Simulation summary

1. copper metavanadate (CuV₂O₆) (P1̄), gap: HSE06, wavelength: 589, thickness: 500: r2SCAN+U with independent particles and HSE06's gap, at long wavelengths long-wavelength refractive index (IPA) 2.20, IPA birefringence Δn(0) in the static limit 0.225
2. Ni₁₃Zn₃ (Amm2): r²SCAN V/N 10.9 Å³/atom
3. Ag₃SnTe₄ (I4̄2m): r2SCAN+rVV10 bulk modulus 47 GPa
4. H₃O₂ (C2/c): r2SCAN+rVV10 crystal density 1.52 g/cm3, energy relative to competing phases 102 meV per atom, cohesive energy 3.39 eV per atom
5. Er₂Ni₃B₆ (Cmmm): r²SCAN modulus of elasticity in shear 151 GPa, E 362 GPa
6. TlAgS (Pnma): r²SCAN crystal density 7.84 g/cm3, energy relative to competing phases 12 meV per atom, cohesive energy 2.92 eV per atom
7. TbZnAl (P6₃/mmc): r²SCAN (remark: 4f levels left out) theoretical energy gap 0.00 eV
8. MgCd₂Se₃ (Imm2): a photodiode's simulation (drift-diffusion, with HSE06's gap and AMSET on r2SCAN's bands) photodetector bandwidth 25.67 GHz, bandwidth-efficiency product 24.33 GHz, saturation current density J_sat 4771.8 A/cm², QE at 470 nm 95 %
9. TiAsTe (Immm): r2SCAN+D4 V/N 20.1 Å³/atom [experimental value: volume 20.00 Å³/atom (153 K, diffraction)]
10. Ta₅Sb₄ (I4/m): r2SCAN+rVV10, for the best-conducting or the mean polarisation (remark: above a zero of ε1 at 0.42 eV that is too damped to count) lowest plasmon excitation energy (polarization-averaged or polarized along the best-conducting direction) 19.28 eV
11. Hf₂GaSb₃ (P4̄m2): r²SCAN formation energy per atom -0.51 eV per atom
12. La2Ni4CuSb3 (P-4m2): r²SCAN average interband ε_2 from 800 to 2500 nm 30.0, average 700–1350 nm optical absorption per particle volume for a small spherical nanoparticle in water 7.2 μm² per μm³, average 400–700 nm optical absorption per particle volume for a small spherical nanoparticle in water 18.7 μm² per μm³
13. CdAlON (Pmc21): r²SCAN modulus of elasticity in shear 55 GPa, E 147 GPa
14. KZn₄Sb₃O₁₂ (101̄1) surface (R3): r²SCAN γ_surf 1.12 J/m²
15. La₃CuGeSe₇ (P6₃): HSE06 theoretical minimum vertical gap between the valence and conduction bands 2.22 eV [experimental value: band gap 2.0 eV (hexagonal, approximate value)]
16. calcium metavanadate (CaV₂O₆) (C2/m), temperature: 300: HSE06 κ_L along c at 300 K (HSE06, phonon BTE) 3.15 W/mK